Simulation summary

CdZn4Se3Te2 (Imm2), (010) surface, 6.3 Å film / vdW-DF-C09 (remark: doubtful: it includes the strain energy of another functional's geometry) / surface formation energy: 0.5 J/m^2
RuBa₂NaO₆, (110) surface slab, roughly 12 angstroms thick / hybrid DFT (HSE06) / ionization potential: 5.8 eV
CaCs₂I₄ (I4/mmm), Br-on-I substitution (Br_{I}) (2-fold site), substituted fraction x = 1/20 / DFT (PBEsol) / substitution energy E_sub: -0.4 eV
AlRu₂Si (P4/mmm) / MS-B86bl (remark: doubtful: it includes the strain energy of another functional's geometry) / formation energy per atom: -0.8 eV per atom
matlockite-type yttrium oxychloride, neutral Li in an interstitial position (Liᵢ), periodic cell with 24 atoms / DFT (LDA) (remark: doubtful) / net spin magnetisation per cell: 0.250 μ_B / highest spin moment of any atom: 0.021 μ_B
B20 AlPd, Na-on-Pd substitution (Na_{Pd}), substituted fraction x = 1/16 / hybrid DFT (HSE06) / DOS within ~0.4 eV of E_F: 0.206 states/eV per atom
CrWN2 (R3m), (11-20) surface, 4.3 Å film / MACE-MPA-0 (machine-learned potential) (remark: not the ground state) / surface formation energy: 1.8 J/m^2
Sr₄GeTeI₂ (P2/m), P-on-Ge substitution (P_{Ge}), substituted fraction x = 1/4 / DFT (r2SCAN) / substitution energy E_sub: -1.4 eV
NbZnF₆ (P312), neutral O in an interstitial position (Oᵢ), relative to the pure elements, supercell of 24 atoms / DFT (PBEsol) / defect formation enthalpy ΔH_f: -4.1 eV
Ga₄In₃As₇ (R3), neutral In self-interstitial (Inᵢ), periodic cell with 28 atoms / hybrid DFT (HSE06) / calculated largest energy gap near the Fermi level: 0.890 eV / calculated occupied-unoccupied gap: 0.000 eV
PdPt₇Ge₂Si₆ (Pm), neutral Pt-site vacancy (V_{Pt}) (site 2 of 7), periodic cell with 32 atoms / HISS / DOS within ~0.4 eV of E_F: 0.189 states/eV per atom
Ag₄YLa₅ (P4/mmm), (110) face, 10.6 Å slab / r²SCAN+rVV10+SOC / WF: 2.9 eV
Ga₄NAs₃ (Amm2), Si-on-Ga substitution (Si_{Ga}) (next to 2 N), substituted fraction x = 1/16 / DFT (LDA) / DOS within ~0.4 eV of E_F: 0.120 states/eV per atom
Ru₅NbTi₄ (P4/mmm) / MACE-MPA-0 (machine-learned potential) / bulk modulus B: 222 GPa
GaNaSi (P6₃/mmc), (11-20) face, 6.1 Å slab / DFT (PBEsol) (remark: doubtful) / WF: 4.2 eV
HgGe₂S₂ (R-3m), (11-20) face, 5.4 Å slab / optB88-vdW (remark: doubtful: it includes the strain energy of another functional's geometry) / surface formation energy: 0.5 J/m^2
AgCsS₃ (C2/c) / DFT (PBEsol) / formation energy per atom: -0.5 eV per atom
ordered GaP₀.₄Sb₀.₆ (Imm2), (100) face, 8.3 Å slab / DFT (PBEsol) / surface formation energy: 0.6 J/m^2
Zn₂RuSi (P6₃/mmc), (10-10) face, 10.3 Å slab / DFT (r2SCAN) / surface formation energy: 2.0 J/m^2
anti-B-sesquioxide-type magnesium nitride / DFT (LDA) / calculated lowest direct bandgap: 1.641 eV [experimental value: Mg3N2 (Ia-3): band gap 2.8 eV]
Ga₄In₂PAs₅ (Cm), neutral As-site vacancy (V_{As}) (site 3 of 5), relative to the pure elements, supercell of 36 atoms / PET-OMat-S (machine-learned potential) / defect formation enthalpy ΔH_f: 2.9 eV
AgZrHfMg, (110) surface slab, t ≈ 9 Å, outermost Ag atoms replaced with Zn / DFT (r2SCAN) / DOS within ~0.2 eV of E_F: 0.742 states/eV per atom
Al7P3As4 (Cm) / hybrid DFT (HSE06) / formation energy per atom: -0.7 eV per atom
HgK₂Cs₂Sb₂ (R-3m), (11-20) face, 15.2 Å slab / DFT (PBEsol) / conduction band minimum below the vacuum level: 2.3 eV
Mo2C (Pbcn) / r²SCAN+SOC / calculated band gap E_g: 0.0 eV [experimental value: band gap 0 eV (alpha-Mo2C, orthorhombic, a metal, no gap)]
Sn₃Ge₈Si (P3m1), As-on-Ge substitution (As_{Ge}) (site 4 of 8), substituted fraction x = 1/24 / DFT (PBEsol) (remark: doubtful) / substitution energy E_sub: 0.0 eV
BaBiSe3 (P-1), S substituting for Se (5-fold site), 1 in 18 / r²SCAN-L / calculated largest energy gap near the Fermi level: 1.227 eV / calculated occupied-unoccupied gap: 1.227 eV [experimental value: undoped BaBiSe3 (orthorhombic BaBiSe3 type, P212121): band gap 0.9 eV (powder, 300 K, diffuse reflectance)]
Al₅Cu₄Rh (P4/m), (110) face, 9.3 Å slab / vdW-DF-C09 (remark: doubtful: it includes the strain energy of another functional's geometry) / surface formation energy: 2.0 J/m^2
CrNaCs₂F₆ (Fm-3m), (110) face, 12.2 Å slab / DFT (PBEsol) / highest spin moment of any atom: 2.503 μ_B
Al₆Cd₄O₁₂Te (I-43m), neutral Cd self-interstitial (Cdᵢ), periodic cell with 46 atoms / r²SCAN+rVV10 / calculated largest energy gap near the Fermi level: 2.055 eV / calculated occupied-unoccupied gap: 1.393 eV
CrSc₂C₂ (C2/m), Mn-on-Cr substitution (Mn_{Cr}), substituted fraction x = 1/6 / DFT (r2SCAN) / substitution energy E_sub: 0.0 eV
B2 RuAl (Pm-3m), Re substituting for Al, 1 in 16 / DFT (LDA) / DOS within ~0.4 eV of E_F: 0.687 states/eV per atom